compound & space group & experiment & method & remark & result \\
\hline
Co7 Ti1 & Fm$\bar{3}$m & - & r²SCAN & - & bulk modulus B 192 GPa \\
NaFeO2 & P41212 & NaFeO2 (R-3m): saturation moment per atom 1.25 μB (in a saturating field, pulsed-field magnetization to 25 T) & r²SCAN+U & - & net magnetization 0.00 μ_B/atom \\
Ge1 Ni2 Zn2 & P$\bar{3}$m1 & - & r²SCAN, for the best-conducting or the mean polarisation & above a zero of ε1 at 2.52 eV that is too damped to count & E$_{pl}$ of the lowest plasmon mode (best-conducting or average polarization) 14.80 eV \\
Cd2 Fe1 O6 Sb1 & R3 & - & r²SCAN & - & density 6.70 g/cm3; E$_{compound}$ − E$_{competing}$ phases 8 meV atom⁻¹; cohesive energy of the solid 4.16 eV/atom \\
Pt2 Sn1 Y1 & P6$_3$/mmc & - & r²SCAN & - & bulk modulus B 141 GPa \\
Br7 S1 Ta3 & Cm & - & HSE06 & - & computed band-gap energy 1.58 eV \\
2H-TaS$_2$ & - & formation enthalpy -354 kJ/mol (powder, Kubaschewski's thermochemical tables) & optB86b-vdW & - & ΔE$_f$ -1.13 eV/atom \\
Hf1 Te2 & P$\bar{3}$m1 & - & r²SCAN, from the Fermi surface & - & r2SCAN mean plasma frequency ω$_p$ 1.79 eV \\
Mg2 O3 Y1 & Immm & - & r²SCAN & - & net magnetization 0.00 μ_B/atom \\
V2B3 & Cmcm & - & phonons alone in r²SCAN, at 300 K & - & electron mean free path λ at room temperature (r2SCAN, with any SOC correction) 8.6 nm; phonon-limited electrical resistivity at room temperature 13.00 μΩ·cm \\
C4 Nb4 Ta1(001) slab & C2/m & - & r²SCAN+rVV10 & - & E$_{vac}$ − E$_F$ 3.45 eV \\
C1 F1 K1 O3 Sr1 & P$\bar{6}$m2 & optical gap 6.36 eV (single crystal, UV transmission cut-off wavelength) & HSE06 & - & computed direct band gap 5.91 eV \\